Simulation summary

barium titanium lead oxide (Ba2TiPbO6) (P4/mmm, #123), 5 GPa; PBE; volume 14.2 Å³ per atom
ordered Sn0.75Si0.25 (P3m1, #156), under uniaxial strain of -0.75% in the [0001] direction; LDA; theoretical band gap 0.00 eV
cubic CaRuO3 (Pm-3m), at 2.5 GPa; SevenNet-l3i5 (machine-learned potential); volume 12.0 Å³ per atom; vs measured: CaRuO3 (Pnma) at ambient pressure: volume 11.29 Å³/atom (diffraction)
PbSi3C4 (P3m1); revTPSS (remark: doubtful: the gap is so narrow that the bands may be inverted); electron effective mass 0.33 electron masses
sodium lanthanum zirconium oxide (NaLaZr2O6) (I-42m, #121); LAK; theoretical band gap 4.28 eV
barium scandium tantalum oxide (Ba2ScTaO6) (P4/mmm, #123), P4/mmm-ordered, unlike-pair fraction 67%; PBEsol; density 7.166 g/cm³; mean distance to the nearest neighbour 2.179 Å; lattice constant a 5.817 Å; lattice constant c 4.085 Å
intermetallic Be2RuPt (P4/mmm, #123), 4 GPa; PBEsol; density of states within about 0.2 eV of the Fermi level 0.579 states/eV per atom; mean Fermi velocity 5.053 10⁵ m/s
CN2Ta2W (Pm, #6); MACE-MPA-0 (machine-learned potential) (remark: doubtful: it relaxed to a cell whose proportions differ from the given one's by over 8%); shear modulus (Hill average) 94.50 GPa; Young's modulus (Hill average) 254.2 GPa
As2In3P (Imm2, #44); GFN1-xTB (tight binding) (remark: without LO-TO splitting); highest zone-center phonon 326 cm⁻¹
intermetallic SrHg (Pm-3m, #221); r2SCAN; volume 31.4 Å³ per atom; vs measured: volume 30.16 Å³/atom (diffraction)
Fe5Co2Pt3 (P4/mmm); PBE; theoretical band gap 0.00 eV
312 MAX phase C2GeTi3; PBE; density of states within about 0.4 eV of the Fermi level 0.316 states/eV per atom